We ran WC on Ba$_{3}$Cd$_{2}$Sb$_{4}$ (C2/m) (uniaxial [010] strain of -1%) and found that its volume per atom is 34 Å³/atom. Measurements on unstrained Ba3Cd2Sb4 (C2/m) find a volume of 34.31 Å³/atom (120 K, diffraction).
When Au$_{4}$NCl (I$\bar{4}$m2) (at a pressure of 4 GPa) is calculated with PET-OMAD-S (machine-learned potential), the volume per atom is 17 Å³/atom.
When α-Ti (P6$_{3}$/mmc) (+0.5% biaxial strain parallel to (0001)) is calculated with MEAM (force field), the volume per atom is 18 Å³/atom. Measurements on unstrained Ti (P63/mmc) find a volume of 17.66 Å³/atom (diffraction).
When Ba$_{2}$BiNbO$_{6}$ (Pmm2) is calculated with GGA-PBEsol, the volume per atom is 17 Å³/atom.
When ordered BaZr$_{0.5}$Ti$_{0.5}$O$_{3}$ (P4/mmm) (+1% biaxial strain parallel to (110)) is calculated with rigid-ion Morse (force field), the volume per atom is 14 Å³/atom.
We ran GGA-PBE on PdNi$_{3}$GeSi (Pmma) (at a pressure of 4.5 GPa) and found that its volume per atom is 12 Å³/atom.
When CsCl-type ZrRu (at a pressure of 8 GPa) is calculated with PET-OMat-S (machine-learned potential), the volume per atom is 17 Å³/atom. In experiments on ZrRu (Pm-3m) at ambient pressure, the volume is 17.21 Å³/atom (diffraction).
We ran GGA-PBEsol on LiCoPO$_{4}$ (I$\bar{4}$) and found that its volume per atom is 12 Å³/atom. Experiment gives LiCoPO4 (Pnma) a volume of 10.15 Å³/atom (298 K, diffraction).